{"formula": "Nb3 Re1 S4 Se4", "sg": "P3m1, No. 156", "case": "(0001)-plane biaxial strain: +1%", "xc": "PBE+D3(BJ)", "DOS within ~0.4 eV of E_F [states/eV per atom]": 0.663, "strain energy [meV per atom]": 2.202, "average of the two in-plane principal stresses (tension taken as positive) [GPa]": 2.057}
{"formula": "WSiC2", "sg": "Pm", "case": "+1.5% uniaxial strain along [010], other dimensions held", "xc": "DFT-PBE", "DOS within ~0.4 eV of E_F [states/eV per atom]": 0.359, "strain energy [meV per atom]": 2.808, "stress along the uniaxial loading direction (positive for tension) [GPa]": 5.223}
{"formula": "Si1 Ta2 V3", "sg": "P6₃/mmc, No. 194", "xc": "DFT-PBEsol", "DOS within ~0.4 eV of E_F [states/eV per atom]": 1.016}
{"formula": "Cr1 F12 K4 Pt1", "sg": "R3̄m, No. 166", "xc": "PW91", "remark": "doubtful", "DOS within ~0.4 eV of E_F [states/eV per atom]": 0.217, "spin polarisation of the electronic states near the Fermi level [%]": 98.25}
{"formula": "ordered Hf₀.₅Zr₀.₂₅Ti₀.₂₅Se₂", "sg": "P3̄m1, No. 164", "case": "(0001)-plane biaxial strain: -2.4%", "xc": "rev-vdW-DF2", "DOS within ~0.4 eV of E_F [states/eV per atom]": 0.228, "strain energy [meV per atom]": 11.71, "average of the two in-plane principal stresses (tension taken as positive) [GPa]": -3.220}
{"formula": "HfTi2NbSi8", "sg": "Amm2", "xc": "DFT-PBE", "DOS within ~0.4 eV of E_F [states/eV per atom]": 0.350}
{"formula": "YbC6", "sg": "P63/mmc", "xc": "PBE+D4", "DOS within ~0.4 eV of E_F [states/eV per atom]": 0.199}
{"formula": "GeSi2C2Sn", "sg": "P3m1", "xc": "DFT-r2SCAN", "DOS within ~0.4 eV of E_F [states/eV per atom]": 0.226}
{"formula": "C1 Hf2 N1", "sg": "C2/m, No. 12", "case": "ordered, space group C2/m", "xc": "DFT-r2SCAN", "DOS within ~0.4 eV of E_F [states/eV per atom]": 0.270}
{"formula": "C5Si7", "sg": "P3m1", "case": "at 6 GPa", "xc": "PBE+D3(BJ)", "remark": "doubtful: the k-mesh, or the interpolation on it, may be too coarse", "DOS within ~0.4 eV of E_F [states/eV per atom]": 0.214}
{"formula": "Co9 Ir1 Rh2", "sg": "P6̄2m, No. 189", "case": "+2.25% (0001) biaxial strain, out-of-plane dimension fixed", "xc": "DFT (LDA)", "remark": "doubtful: the average over energy may be far from the value at the Fermi level itself, and can even change the other way", "DOS within ~0.4 eV of E_F [states/eV per atom]": 1.288}
{"formula": "Hf1 S8 W3", "sg": "P6̄m2, No. 187", "case": "(0001)-plane biaxial strain: -3%", "xc": "PBE+D3(BJ)", "DOS within ~0.4 eV of E_F [states/eV per atom]": 0.131, "strain energy [meV per atom]": 29.90, "average of the two in-plane principal stresses (tension taken as positive) [GPa]": -8.976}
{"formula": "Au2 Cu1 Sn3", "sg": "P3̄m1, No. 164", "xc": "DFT-PBE", "DOS within ~0.4 eV of E_F [states/eV per atom]": 0.334}
{"formula": "spinel cobalt(II,III) sulfide", "case": "+2% (001) biaxial strain, out-of-plane dimension fixed", "xc": "DFT-PBEsol", "DOS within ~0.4 eV of E_F [states/eV per atom]": 0.665, "strain energy [meV per atom]": 11.80, "average of the two in-plane principal stresses (tension taken as positive) [GPa]": 6.234}
{"formula": "ordered TiPtS₀.₅Se₃.₅", "sg": "P3m1, No. 156", "xc": "optB86b-vdW", "DOS within ~0.4 eV of E_F [states/eV per atom]": 0.338}
{"formula": "Nb3 O8 W1", "sg": "Immm, No. 71", "case": "ε = -1.5% along [010], all other strain components zero", "xc": "DFT-PBE", "DOS within ~0.4 eV of E_F [states/eV per atom]": 0.451}
{"formula": "Cl4 Fe3 Ga3 N4", "sg": "Imm2, No. 44", "case": "+2.4% (001) biaxial strain, out-of-plane dimension fixed", "xc": "DFT-PBEsol", "DOS within ~0.4 eV of E_F [states/eV per atom]": 0.445, "spin polarisation of the electronic states near the Fermi level [%]": -22.06, "max. atomic spin moment m_s [μ_B]": 3.412, "strain energy [meV per atom]": 10.96, "average of the two in-plane principal stresses (tension taken as positive) [GPa]": 4.966}
{"formula": "Hf3Ni2Si3", "sg": "Cmcm", "case": "+1.5% biaxial strain in the (001) plane, other dimensions held", "xc": "DFT (LDA)", "DOS within ~0.4 eV of E_F [states/eV per atom]": 0.485}
{"formula": "Al2 Co3 Ta1", "sg": "Cm, No. 8", "xc": "DFT-r2SCAN", "DOS within ~0.4 eV of E_F [states/eV per atom]": 0.774, "spin polarisation of the electronic states near the Fermi level [%]": -32.65, "max. atomic spin moment m_s [μ_B]": 1.490}
{"formula": "Mo1 S8 Ta1 W2", "sg": "P6̄m2, No. 187", "case": "(0001)-plane biaxial strain: -0.5%", "xc": "GFN1-xTB (tight binding)", "DOS within ~0.4 eV of E_F [states/eV per atom]": 0.242, "strain energy [meV per atom]": 0.550, "average of the two in-plane principal stresses (tension taken as positive) [GPa]": -1.097}
{"formula": "ThGa", "sg": "Pnma", "case": "+1.5% uniaxial strain along [001], other dimensions held", "xc": "DFT-PBEsol", "DOS within ~0.4 eV of E_F [states/eV per atom]": 0.890, "strain energy [meV per atom]": 2.700, "stress along the uniaxial loading direction (positive for tension) [GPa]": 2.228}
{"formula": "Au2 In6 Sn1", "sg": "P3̄m1, No. 164", "xc": "DFT-PBEsol", "remark": "doubtful", "DOS within ~0.4 eV of E_F [states/eV per atom]": 0.330}
{"formula": "simple cubic germanium", "xc": "SCAN", "DOS within ~0.4 eV of E_F [states/eV per atom]": 0.448}
{"formula": "C1 Ta1 Ti1", "sg": "Imma, No. 74", "case": "+2.25% (001) biaxial strain, out-of-plane dimension fixed", "xc": "AM05", "DOS within ~0.4 eV of E_F [states/eV per atom]": 0.668}
{"formula": "Ge3 Ni5", "sg": "C2/c, No. 15", "xc": "DFT-r2SCAN", "DOS within ~0.4 eV of E_F [states/eV per atom]": 0.497}
{"formula": "Fe1 Mn1 Ni2", "sg": "Pmmm, No. 47", "case": "+1.5% (010) biaxial strain, out-of-plane dimension fixed", "xc": "DFT-PBEsol", "DOS within ~0.4 eV of E_F [states/eV per atom]": 0.945, "max. atomic spin moment m_s [μ_B]": 2.966, "strain energy [meV per atom]": 5.662, "average of the two in-plane principal stresses (tension taken as positive) [GPa]": 5.506}
{"formula": "CuAl2-type chromium diantimonide", "sg": "I4/mcm, No. 140", "case": "spins antiparallel between neighbouring (100) planes", "xc": "DFT-PBEsol", "DOS within ~0.4 eV of E_F [states/eV per atom]": 0.800, "max. atomic spin moment m_s [μ_B]": 1.571, "total energy with respect to the ferromagnetically initialized calculation [meV per Cr atom]": 48.35, "experimental value": "CrSb2 (orthorhombic marcasite, Pnnm): ordered moment 1.9 μB (for Cr, neutron diffraction)"}
{"formula": "WTiO4", "sg": "Pmn21", "case": "+2% biaxial strain in the (001) plane", "xc": "DFT-PBEsol", "DOS within ~0.4 eV of E_F [states/eV per atom]": 0.451, "strain energy [meV per atom]": 7.251, "average of the two in-plane principal stresses (tension taken as positive) [GPa]": 5.639}
{"formula": "Bi2 Pt8 Te1", "sg": "P4/mmm, No. 123", "case": "at a pressure of 4.5 GPa", "xc": "DFT-r2SCAN", "DOS within ~0.4 eV of E_F [states/eV per atom]": 0.377}
{"formula": "GeSi3C3Sn", "sg": "Pm", "xc": "DFT (LDA)", "DOS within ~0.4 eV of E_F [states/eV per atom]": 0.091}
{"formula": "Al6 Cu1 Ru5", "sg": "Cmmm, No. 65", "case": "ε_[001] = -2.4%, uniaxial", "xc": "DFT-PBE", "DOS within ~0.4 eV of E_F [states/eV per atom]": 0.490}
{"formula": "Hg2 Sb2 Te5", "sg": "P3m1, No. 156", "case": "P3m1 site ordering, fraction of unlike pairs = 29%", "xc": "PBE+D3(BJ)", "DOS within ~0.4 eV of E_F [states/eV per atom]": 0.405}